## Sc2Ni2Ge3 (scandium nickel germanide) (Cmcm, orthorhombic), (001) biaxial strain, ε = -0.5%
r2SCAN meta-GGA results
cell length a: 3.915 Å
b lattice parameter: 16.95 Å
c-axis length: 6.586 Å
ρ: 6.464 g/cm^3
mean nearest-neighbour distance: 2.474 Å
shortest Ni–neighbor distance in the first coordination shell: 2.338 Å

## MgV2O5 (magnesium vanadium oxide) (Cmcm, orthorhombic), +1.2% uniaxial deformation along [001]
r2SCAN meta-GGA results
cell length a: 3.645 Å
b lattice parameter: 9.997 Å
c-axis length: 11.13 Å
ρ: 3.377 g/cm^3
mean nearest-neighbour distance: 1.804 Å
shortest O–neighbor distance in the first coordination shell: 1.633 Å
measured: MgV2O5 (Cmcm): a = 3.692 Å (X-ray diffraction, on the paper's own axes)

## C4H3BrN2 (P2_1/c, monoclinic)
r2SCAN+D3(BJ) results
cell length a: 6.100 Å
b lattice parameter: 12.53 Å
c-axis length: 7.040 Å
ρ: 2.177 g/cm^3
mean nearest-neighbour distance: 1.245 Å
lattice angle β of the conventional cell: 115.6 degrees
measured: a = 6.137 Å (single crystal, 193 K, single-crystal X-ray diffraction, on the paper's own axes)

## Pb3CdSe4 (lead cadmium selenide) (Amm2, orthorhombic), under 4 GPa
r2SCAN+rVV10 results
cell length a: 8.590 Å
b lattice parameter: 4.051 Å
c-axis length: 11.61 Å
ρ: 8.627 g/cm^3
mean nearest-neighbour distance: 2.781 Å
shortest Se–neighbor distance in the first coordination shell: 2.656 Å

## HfZrV6Ge4 (hafnium zirconium vanadium germanide) (Amm2, orthorhombic), (001) biaxial strain, ε = +2.4%
r2SCAN meta-GGA results
cell length a: 5.246 Å
b lattice parameter: 5.242 Å
c-axis length: 13.85 Å
ρ: 7.551 g/cm^3
mean nearest-neighbour distance: 2.617 Å
shortest V–neighbor distance in the first coordination shell: 2.585 Å

## Na3CrH6 (sodium chromium hydride) (C2/m, monoclinic), (001) biaxial strain, ε = -1.5%
HSE06 hybrid DFT results
cell length a: 9.202 Å
b lattice parameter: 5.329 Å
c-axis length: 5.430 Å
ρ: 1.903 g/cm^3
mean nearest-neighbour distance: 1.885 Å
shortest Na–neighbor distance in the first coordination shell: 2.175 Å

## Na2YAsO4 (P2/m, monoclinic)
r2SCAN meta-GGA results
cell length a: 5.693 Å
b lattice parameter: 3.318 Å
c-axis length: 5.775 Å
ρ: 4.410 g/cm^3
mean nearest-neighbour distance: 2.275 Å
lattice angle β of the conventional cell: 109.1 degrees

## zircon-type ScVO4 (I4_1/amd, tetragonal), (110) biaxial strain, ε = +1.5%
HSE06 hybrid DFT results
cell length a: 6.781 Å
c-axis length: 6.202 Å
ρ: 3.726 g/cm^3
mean nearest-neighbour distance: 1.772 Å
shortest O–neighbor distance in the first coordination shell: 1.699 Å
maximum first-shell bond length around oxygen: 1.699 Å
measured: unstrained ScVO4 (I41/amd): a = 6.788, c = 6.139 Å (296 K, diffraction), density 3600 kg/m³

## In3Co3V2O14 (indium cobalt vanadium oxide) (Cm, monoclinic)
PBE+U results
cell length a: 10.70 Å
b lattice parameter: 17.29 Å
c-axis length: 3.405 Å
lattice angle β of the conventional cell: 90.10 degrees

## RbVN2 (Fd-3m)
HSE06 hybrid DFT results
cell length a: 8.211 Å
ρ: 3.945 g/cm^3
mean nearest-neighbour distance: 2.184 Å

## Hg3ZnSTe3 (R3m, rhombohedral)
DFT (PBEsol) results
cell length a: 4.418 Å
c-axis length: 43.38 Å
ρ: 7.349 g/cm^3
mean nearest-neighbour distance: 2.648 Å

## Sc6FeAg2 intermetallic (Amm2, orthorhombic), (010) biaxial strain, ε = +1.6%
DFT (PBEsol) results
cell length a: 3.550 Å
b lattice parameter: 13.51 Å
c-axis length: 7.589 Å
ρ: 4.939 g/cm^3
mean nearest-neighbour distance: 2.741 Å
shortest Fe–neighbor distance in the first coordination shell: 2.523 Å